Computed values

At the DFT-r2SCAN level, ZnHgCdS3 [P3m1] (remark: without LO-TO splitting) shows an ω_max(Γ) of 326 cm-1.

At the DFT-PBEsol level, CdZnTe2 [P3m1] shows a bulk modulus of 44 GPa.

At the MEAM (force field) level, Co2Fe [C2/m] (+3% (001) biaxial strain) shows a strain energy per atom of 8.889 meV atom⁻¹ and an average in-plane normal stress (+ tensile, − compressive) of -2.110 GPa.

According to HSE06@PBE, Bi2Hg3S2Cl8 [C2/m] has a calculated band gap of 4.0 eV. In the lab, Bi2Hg3S2Cl8 (C2/m) shows a band gap of 3.26 eV (optical measurement).

At the WC level, Fe2C [Pnnm] (FM ordering) shows a magnetic moment per atom of 1.0 μ_B/atom. In the lab, Fe2C (ε) shows a saturation moment per atom of 1.15 μB.

According to DFT (LDA), NiPd [P-6m2] has a magnetic moment per atom of 0.5 μ_B/atom.

According to GFN1-xTB (tight binding), SiGe3 [P-4m2] (-3% biaxial strain in the (001) plane) has a volume per atom of 23 A^3/atom.

At the MACE-MPA-0+D3(BJ) (machine-learned potential) level, AsGa2N3 [Imm2] (remark: doubtful: it relaxed to a cell whose proportions differ from the given one's by over 8%) shows a min. optical phonon freq. at Γ (imag. as negative) of -87.98 cm-1.

At the DFT (LDA) level, ZrMg2GeO6 [R3] shows an effective mass of electrons of 0.61 mₑ.

At the DFT-PBEsol level, La4O3S3 [P2/m] shows a shortest center-to-vertex distance in the S coordination polyhedron of 2.697 Å and a longest S–neighbour distance in the first coordination sphere of 2.964 Å.

According to DFT-PBEsol, Mo2Hf4BN [P-3m1] has a near-Fermi-level density of states (DOS, window half-width ≈ 0.2 eV) of 0.925 states/eV per atom.

According to DFT-PBE, a two-dimensional (2D) nanosheet of BiAsSe2Te has a calculated E_g^dir of 1.131 eV.